[HSE06 hybrid DFT] tetragonal O5TaV (I4mm), cell parameters taken from TaNbO5: calculated minimum direct band gap = 1.153 eV
[GW (G0W0 from PBE)] tetragonal platinum(II) sulfide: calculated minimum direct band gap = 1.351 eV; vs experimental value: optical gap 1.4 eV (at an unstated temperature, by diffuse reflectance)
[DFT (PBEsol)] rhombohedral InN7Sc3Y3 (R3m): calculated minimum direct band gap = 0.939 eV
[HSE06@PBE] CsPbBr3 (I4/mcm): calculated minimum direct band gap = 2.506 eV